DFT results

According to GLLB-SC, GaBPSb (space group P3m1) has a hole conductivity effective mass (directional harmonic mean) of 0.240 m₀.
According to DFT (PBEsol), CuIr3 (space group Pm-3m) has a compression modulus of 321 GPa.
At the DFT (r2SCAN) level, antiperovskite Sc3InB shows a calculated bandgap of 0.00 eV.
According to DFT (PBEsol), YGaN2 (space group P-4m2) (-0.75% biaxial strain in the (110) plane) has a compression modulus of 140 GPa.
According to DFT (PBEsol), L12 Sc3In has an average volume per atom of 22.2 Å³ per atom. Experiment gives Sc3In (P63/mmc) a volume of 23.13 Å³/atom (diffraction).
According to DFT (PBEsol), ZB InP (+2% uniaxial strain along [111], other dimensions held) has a frequency of the lowest Γ-point optical mode (negative values denote imaginary frequencies) of 285.4 cm-1.
According to DFT (PBEsol), WMoN (space group I-4m2) (on the lattice of TiMoN) has a calculated bandgap of 0.00 eV.
According to PBEsol+D3, CsAu (space group Pm-3m) (-3.6% uniaxial strain along [001]) has a calculated bandgap of 0.58 eV. As measured, unstrained CsAu (Pm-3m) has a band gap of 2.5 eV.
According to GW (G₀W₀@PBEsol), Li2CN2 (space group I4/mmm) (+2% uniaxial strain along [001]) has a calculated E_g (direct) of 5.966 eV.
At the PET-OMAD-S (machine-learned potential) level, AlBP2 (space group P-4m2) (at 10 GPa) shows an average volume per atom of 14.5 Å³ per atom.
At the PW91 level, antifluorite Na2S (space group Fm-3m) shows a calculated bandgap of 2.47 eV.
According to DFT (PBEsol), PbTa2O6 (space group P-31m) has a compression modulus of 104 GPa.
According to DFT (r2SCAN), TiVC2 (space group P4/mmm) has a frequency of the lowest Γ-point optical mode (negative values denote imaginary frequencies) of 283.9 cm-1.
According to DFT (PBEsol), ordered CdS0.5Se0.5 (space group P-4m2) (+2% uniaxial strain along [001]) has a hole conductivity effective mass (directional harmonic mean) of 0.190 m₀, an E_strained − E_unstrained of 0.835 meV per atom and a σ (uniaxial, tension positive) of 0.568 GPa.
According to DFT (PBEsol), B3N2P (space group I-4m2) (+2% biaxial strain in the (100) plane) has a unit-cell parameter c of 12.10 Å, a D_calc of 3.219 g cm⁻³, a ⟨d_NN⟩ of 1.680 Å, a shortest bond length from N to its first coordination sphere of 1.631 Å, a distance from nitrogen to the furthest atom in its first coordination sphere of 1.666 Å and a relative change in the (100) interplanar spacing of -0.572 %.
At the DFT (r2SCAN) level, cubic SrF2 (space group Fm-3m) shows an average volume per atom of 16.1 Å³ per atom. When SrF2 (Fm-3m) is measured, the volume is 16.26 Å³/atom (diffraction).
At the HSE03 level, ordered ZnS0.5Se0.5 (space group P3m1) shows a calculated E_g (direct) of 2.522 eV.
According to DFT (r2SCAN), CaZn2Sb2 (space group P-3m1) (-0.5% biaxial strain in the (0001) plane) has a relative change in the (0001) interplanar spacing of 0.323 %.
At the DFT (PBEsol) level, NaNCO (space group R3m) (+1.5% biaxial strain in the (0001) plane, other dimensions held) shows a calculated E_g (direct) of 4.535 eV.
According to GFN1-xTB (tight binding), RuO2 (space group P42/mnm) (-1% uniaxial strain along [001]) has an average volume per atom of 10.5 Å³ per atom. In experiments on unstrained RuO2 (P42/mnm), the volume is 10.46 Å³/atom (diffraction).
According to HSE06@PBE, hexagonal GaN (-3% biaxial strain in the (0001) plane) has a calculated E_g (direct) of 3.321 eV. Experiment gives unstrained GaN (P63mc) a band gap of 3.5 eV (bulk).
According to TPSS, delafossite CuAlO2 (space group R-3m) (+1.5% uniaxial strain along [11-20]) has an electron effective mass m* of 0.68 m₀.
According to DFT-LDA, BeZnS2 (space group P-4m2) has an electron effective mass m* of 0.41 m₀.
At the DFT (PBEsol) level, WRu2Al (space group Fm-3m) (remark: doubtful: the average over energy may be far from the value at the Fermi level itself, and can even change the other way) shows a density of states N(E) averaged over approximately E_F ± 0.2 eV of 1.148 states/eV per atom.
At the optB88-vdW level, nickeline (NiAs) (space group P63/mmc) (+1.5% uniaxial strain along [0001]) shows an average volume per atom of 14.9 Å³ per atom. Experiment gives unstrained NiAs (P63/mmc) a volume of 14.07 Å³/atom (diffraction).
According to DFT (PBEsol), hcp Zn (at 5 GPa) has a lattice parameter along the a axis of 2.576 Å, a unit-cell parameter c of 4.683 Å, a D_calc of 8.066 g cm⁻³, a ⟨d_NN⟩ of 2.576 Å, a shortest bond length from Zn to its first coordination sphere of 2.576 Å and a distance from zinc to the furthest atom in its first coordination sphere of 2.774 Å. Measurements on Zn (hcp, P63/mmc) at ambient pressure find a density of 7.14 g/cm³ (293 K). Measurements on Zn (hex, P63/mmc) at ambient pressure find a = 2.66 Å.
At the DFT (PBE) level, AuAl2 (space group Fm-3m) (on the lattice of PtAl2) shows a compression modulus of 137 GPa.
According to HSE06@PBE, rock-salt CaS (space group Fm-3m) (+0.8% biaxial strain in the (001) plane) has a calculated E_g (direct) of 4.415 eV. Experiment gives unstrained CaS (Fm-3m) a smallest direct gap of 5.3 eV.
According to DFT (PBEsol), rock-salt SnTe (space group Fm-3m) has an average volume per atom of 30.9 Å³ per atom. Measurements on it find a volume of 31.55 Å³/atom (diffraction).
According to PET-OMAD-S (machine-learned potential), ordered Cd0.5Mg0.5Se (space group P3m1) has an elastic constant C44 of 11.09 GPa, a ν_H of 0.377, a longitudinal wave speed c_L in a polycrystal of 3.779 km/s, a polycrystalline transverse sound velocity of 1.679 km/s and a θ_D from elastic constants of 187.6 K.
At the DFT (PBEsol) level, InAl2As3 (space group P3m1) shows an electron effective mass m* of 0.06 m₀.
At the DFT (PBEsol) level, MgGeN2 (space group R3m) (-0.75% biaxial strain in the (0001) plane) shows an elastic constant C33 of 311.4 GPa, an elastic constant C44 of 50.26 GPa, an E_strained − E_unstrained of 1.554 meV per atom, an avg. in-plane stress (+ = tension) of -2.562 GPa, a ν_H of 0.291 and a longitudinal wave speed c_L in a polycrystal of 7.392 km/s.